First-principles data

formula & symmetry & theory & result & experimental value \\
\hline
Cd1 Se2 Zn1 & P-4m2, tetragonal & r2SCAN+rVV10 & phononic thermal conductivity κph parallel to the crystallographic a axis at 300 K from the BTE at the r2SCAN level 6.92 W/m-K; BTE-calculated b-direction phonon thermal conductivity κph at 300 K in r2SCAN 6.92 W/m-K; lattice thermal conductivity κL in the c direction at 300 K from the phonon BTE with the r2SCAN functional 6.05 W/m-K; Λ at κ_cum/κL = 0.5 (r2SCAN phonon BTE, 300 K) 95.3 nm; isotope-pure κph at T = 300 K, averaged over directions (BTE, r2SCAN) 6.77 W/m-K; four-phonon scattering rate of heat-carrying phonons normalized to their total rate at 300 K (Boltzmann equation, r2SCAN functional) 20.0 % & - \\
CaZnSiO4·H2O & Cc & r2SCAN+rVV10 & volume 10.6 A^3/atom & volume 10.78 Å³/atom (diffraction) \\